AlYO₃ (R32, #155) / PBEsol (remark: without LO-TO splitting) / maximum zone-center phonon frequency (no LO-TO splitting): 695 cm^-1
wurtzite Si₀.₅Ge₀.₅ / LDA (remark: without LO-TO splitting) / maximum zone-center phonon frequency (no LO-TO splitting): 413 cm^-1 [observed: Si0.5Ge0.5 (diamond-type random alloy, Fd-3m): highest zone-centre phonon 490 cm⁻¹ (film, 300 K, Raman scattering)]
ordered Al₀.₅Ga₀.₅F₃ (R3̄, #148), +1.5% isotropic strain within the (0001) plane / PBE (remark: without LO-TO splitting) / maximum zone-center phonon frequency (no LO-TO splitting): 655 cm^-1
InGaAsSb (R3m, #160) / PBE (remark: without LO-TO splitting) / maximum zone-center phonon frequency (no LO-TO splitting): 211 cm^-1
Heusler SnCuRh₂, +3.6% isotropic strain within the (001) plane / MACE-MPA-0 (machine-learned potential) (remark: without LO-TO splitting) / maximum zone-center phonon frequency (no LO-TO splitting): 176 cm^-1
zinc-blende InP (F-43m), +3.6% shear strain between [110] and [001] / Vashishta (force field) (remark: without LO-TO splitting) / maximum zone-center phonon frequency (no LO-TO splitting): 323 cm^-1 [observed: unstrained InP (zinc blende, F-43m): highest zone-centre phonon 302 cm⁻¹ (confocal micro-Raman)]
HgZn2SeTe2 (P3m1) / r²SCAN (remark: without LO-TO splitting) / maximum zone-center phonon frequency (no LO-TO splitting): 214 cm^-1
CuAl₂ (P3̄m1, #164), +1% isotropic strain within the (0001) plane / LDA (remark: without LO-TO splitting) / maximum zone-center phonon frequency (no LO-TO splitting): 348 cm^-1